DFT results

GeO4Si (P21/c, monoclinic), (0 0 1) face, d_slab = 7.0 Å by HSE06@PBE -> computed smallest direct gap 4.832 eV
fcc Co, (0 0 1) face, d_slab = 7.0 Å by MEAM (force field) -> surface energy 2.10 J/m2; vs observed: Co (Fm-3m): mean surface energy 2.282 J/m² (high temperature, near melting point)
SSb2SeTe (P21/m, monoclinic), 2D slab, 1 monolayer by PBE+D3(BJ) -> mean distance to the nearest neighbour 2.754 Å, height between the outermost atoms 7.374 Å, lattice constant a 4.042 Å, lattice constant b 6.980 Å
KMgP (Cmme, orthorhombic), Ca_K, biaxially strained by -4.5% in the ordered crystal's own (110) plane, 1 out of 8 by hybrid DFT (HSE06) (remark: doubtful) -> net spin moment of the cell 0.000 μB, largest spin moment on one atom 0.000 μB
InNiSbZn (P3m1, trigonal), (11-20) face, d_slab = 8.5 Å by DFT-PBE -> density of states within about 0.2 eV of the Fermi level 0.627 states/eV per atom
MoS4W (R3m, rhombohedral), F_i⁰, supercell size: 24 atoms, reference: pure elements by DFT (LDA) (remark: doubtful: it includes the strain energy of another functional's geometry) -> defect formation energy -0.50 eV
GaIn2Sb3 (P3m1, trigonal), Zn_In (site 1 of 2), 1 of 8 replaced by DFT-PBE (remark: doubtful: the cell isn't fully relaxed) -> density of states within about 0.4 eV of the Fermi level 0.166 states/eV per atom
K2S6Sb2Zr (P-3, trigonal), S_Sb⁰, supercell size: 33 atoms, reference: pure elements by SevenNet-l3i5 (machine-learned potential) -> defect formation energy 1.43 eV
trigonal Se, O_i⁰, supercell of 27 atoms by HSE06@PBE -> computed widest gap near the Fermi level 0.782 eV, computed gap between filled and empty levels 0.782 eV; vs observed: undoped Se (P3121): band gap 1.8 eV (298 K)
GaAlNP (P3m1) by DFT-PBEsol (remark: doubtful) -> shear modulus (Hill average) 54.54 GPa, Young's modulus (Hill average) 140.5 GPa, elastic constant C11 170.6 GPa, elastic constant C12 76.03 GPa, elastic constant C13 61.09 GPa, elastic constant C33 267.9 GPa
AlAuGa (F-43m, cubic), (1 1 0) face, d_slab = 6.5 Å by DFT-PBE -> surface energy 0.88 J/m2
AsGa2InP2 (Cm, monoclinic), (0 1 0) face, d_slab = 8.0 Å by DFT (r2SCAN) -> surface energy 0.74 J/m2
Pt2Si2Y (P4/nmm, tetragonal) by rev-vdW-DF2 -> computed band gap 0.00 eV; vs observed: band gap 0 eV (a metal, no gap)
InS (Pnnm, orthorhombic), (0 1 0) face, d_slab = 10.7 Å by PBEsol+D3 (remark: doubtful: it includes the strain energy of another functional's geometry) -> surface energy 0.95 J/m2
GaInPt (F-43m, cubic), Pt_Ga⁰, supercell size: 24 atoms, reference: pure elements by MACE-MPA-0 (machine-learned potential) -> defect formation energy 0.59 eV
InAlSb2 (R3m), Ge substituting for Sb (next to 3 Al and 1 In), 1 in 14 by DFT-PBE -> lattice constant a 4.504 Å, lattice constant c 22.25 Å, mean distance from the doped site to its 4 nearest neighbours 2.566 Å, change in volume per atom -1.744 %
N8NbTi7 (C2/m, monoclinic) by optB88-vdW -> density of states within about 0.4 eV of the Fermi level 0.407 states/eV per atom
CHf2In MAX phase, (10-10) face, d_slab = 8.6 Å by DFT-PBE -> density of states within about 0.2 eV of the Fermi level 0.564 states/eV per atom
GaInPSb (Pmm2, orthorhombic), P_Sb⁰, supercell size: 32 atoms, reference: pure elements by DFT-PBEsol -> defect formation energy -0.45 eV
ScInGaAlO6 (R3) by LAK -> computed band gap 4.07 eV
Al3As3Ga3P2Sb (P31m, trigonal) by DFT-PBEsol -> mean electron mass 0.12 m_e
rutile O2Sn (P42/mnm, tetragonal), (0 0 1) face, d_slab = 8.1 Å by DFT-PBE -> computed smallest direct gap 0.461 eV; vs observed: bulk O2Sn (rutile, P42/mnm): band gap 3.54 eV (298 K, direct)
S2Se2SnZr (P2/m, monoclinic), 2D slab, 1 monolayer by rev-vdW-DF2 -> cleavage energy 0.33 J/m2
GeSnTe2 (R3m, rhombohedral), (11-20) face, d_slab = 6.4 Å by DFT-PBEsol -> computed band gap 0.34 eV
VO2, (100) film, about 11 Å thick, with S for the outermost O by DFT-PBE (remark: doubtful) -> work function 5.59 eV
ilmenite-type MgSnO3 (R-3) by hybrid DFT (HSE06) -> computed band gap 4.13 eV; vs observed: MgSnO3 (phase not stated): optical gap 3.38 eV (film, direct allowed, spray-deposited from 1:1 Mg:Sn solution, annealed at 500 C, Tauc plot)
hexagonal MoSi2, Zr_Mo, 1 of 9 replaced by revTPSS -> computed gap between filled and empty levels 0.000 eV
CuGaAl4O8 (F-43m), neutral Li interstitial, 28-atom cell, from the pure elements by MACE-MPA-0 (machine-learned potential) -> defect formation energy 1.47 eV
CdSb (Pbca, orthorhombic), (0 0 1) face, d_slab = 8.7 Å by DFT (r2SCAN) -> electron affinity 3.68 eV
BN (F-43m), (110) surface, 7.7 Å film by HSE03 -> electron affinity 3.76 eV; vs observed: BN (cubic, F-43m): electron affinity -0.3 eV
CdHgTe2 (Pmc21), (110) surface, 11.9 Å film by DFT (r2SCAN) -> mean distance to the nearest neighbour 2.792 Å, distance between the film's outermost nuclei 9.912 Å, shortest distance between two atoms 2.718 Å
Ba-122 (As2BaFe2), (1 0 0) face, d_slab = 7.8 Å by r2SCAN+rVV10 (remark: doubtful) -> density of states within about 0.2 eV of the Fermi level 0.848 states/eV per atom